First-principles data

CHGNet 0.3.0 (machine-learned potential) predicts that Sr3FeIrO6 (space group R-3c, #167) has an average volume per atom of 14.0 Å^3/atom.
PET-OMat-S (machine-learned potential) gives Li3CuB4C4 (space group P2/m, #10) (+1.5% uniaxial deformation along [001]) an average volume per atom of 8.1 Å^3/atom.
MACE-MPA-0 (machine-learned potential) predicts that ordered Sn0.375Si0.125Ge0.5 (space group R3, #146) ((0001) biaxial strain, ε = -1%) has an average volume per atom of 24.9 Å^3/atom.
GGA-PBE gives ZB indium monophosphide (-2% uniaxial deformation along [110]) an average volume per atom of 26.2 Å^3/atom. Experimentally, unstrained InP (F-43m) has a volume of 25.27 Å³/atom (diffraction).
PBE+D3(BJ) gives Sc3B5N8 (space group Imm2, #44) an average volume per atom of 9.5 Å^3/atom.
PET-OMat-S (machine-learned potential) predicts that Co2PdNi4 (space group R-3m, #166) ((0001) biaxial strain, ε = -1.2%) has an average volume per atom of 11.4 Å^3/atom.
r²SCAN predicts that Sr2MgWO6 (strontium magnesium tungstate) (space group P4/mcc, #124) has an average volume per atom of 12.6 Å^3/atom.
MACE-MPA-0 (machine-learned potential) gives ordered Sn0.5Si0.5O2 (space group P21/c, #14) an average volume per atom of 10.1 Å^3/atom.
MS2 gives Ba2RuNbO6 (space group P4/mmm) an average volume per atom of 13.5 Å^3/atom.
GGA-PBE predicts that K2TlCrF6 (space group Fm-3m, #225) has an average volume per atom of 18.8 Å^3/atom.
RPBE gives HfW3Mo2N6 (space group P-3m1, #164) (P = 16 GPa) an average volume per atom of 10.1 Å^3/atom.
GGA-PBEsol predicts that TiNbO4 (space group Cmmm, #65) (-0.75% uniaxial deformation along [100]) has an average volume per atom of 11.0 Å^3/atom.
rev-vdW-DF2 gives Sc2SeTe2 (space group R-3m) an average volume per atom of 26.9 Å^3/atom.
GGA-PBEsol gives PtPdSi2 (space group P21/m, #11) ((001) biaxial strain, ε = -3%) an average volume per atom of 14.3 Å^3/atom.
PBE+U predicts that EuPrAg5Si (space group Cmcm, #63) has an average volume per atom of 23.2 Å^3/atom.
GGA-PBE predicts that Na3Cl2Br (space group I4/mmm) has an average volume per atom of 24.5 Å^3/atom.